{"formula": "In5GaSe5S", "sg": "P3m1, No. 156", "case": "+1.5% axial strain in the [1-100] direction", "xc": "PBE+D3(BJ)", "E_strain [meV per atom]": 1.108, "uniaxial tensile stress (negative in compression) [GPa]": 0.852}
{"formula": "GeC (germanium carbide)", "case": "2D sheet", "xc": "MS2", "conduction band minimum below the vacuum level [eV]": 2.63}
{"formula": "ordered Ge0.2Si0.8", "sg": "Cm, No. 8", "case": "-0.5% (100) biaxial strain", "xc": "PBE", "largest Ge–ligand distance in the first coordination shell [Å]": 2.429, "strain perpendicular to the (100) plane [%]": 0.252}
{"formula": "CoAg", "sg": "R-3m, No. 166", "xc": "EAM (force field)", "average volume per atom [Å³/atom]": 14.3}
{"formula": "Y2BiO2", "sg": "I4/mmm", "case": "-0.75% biaxial strain in the (001) plane", "xc": "LDA", "remark": "without LO-TO splitting", "highest-frequency Γ mode without LO–TO splitting [cm^-1]": 570}
{"formula": "Cu2CdZnO4", "sg": "P4/mmm", "xc": "r2SCAN", "formation energy per atom [eV per atom]": -0.86}
{"formula": "LaNbO4", "sg": "P-4m2", "experiment": "LaNbO4 (C2/c): volume = 13.85 Å³/atom (diffraction)", "xc": "SevenNet-l3i5 (machine-learned potential)", "average volume per atom [Å³/atom]": 12.9}
{"formula": "CaCoNiP2", "sg": "I-4m2, No. 119", "xc": "PBE", "DOS near E_F (about ±0.2 eV) [states/eV per atom]": 0.692, "degree of spin polarisation around E_F [%]": -33.01, "largest on-site spin moment [μ_B]": 0.584}
{"formula": "CuCrSe2 (copper chromium diselenide)", "sg": "R-3m, No. 166", "experiment": "CuCrSe2 (R3m): volume = 18.89 Å³/atom (diffraction)", "xc": "PBE", "average volume per atom [Å³/atom]": 17.9}
{"formula": "rock-salt SrSe", "sg": "Fm-3m", "xc": "SevenNet-l3i5+D3(BJ) (machine-learned potential)", "polycrystalline longitudinal elastic wave velocity v_l [km s⁻¹]": 4.082, "transverse elastic wave velocity in the polycrystal [km s⁻¹]": 2.218, "elastic Debye temperature θ_D [K]": 237.0}
{"formula": "Ce2CuS4", "sg": "I4/mmm, No. 139", "xc": "MACE-MPA-0 (machine-learned potential)", "Voigt–Reuss–Hill shear modulus [GPa]": 21.54, "Young's modulus (Voigt–Reuss–Hill average) [GPa]": 58.70, "elastic tensor component C11 [GPa]": 149.1, "elastic tensor component C12 [GPa]": 28.67, "elastic tensor component C13 [GPa]": 39.83, "elastic tensor component C33 [GPa]": 126.0}
{"formula": "Ti3VSi4", "sg": "Pmmm", "xc": "PBE", "formation energy per atom [eV per atom]": -0.48}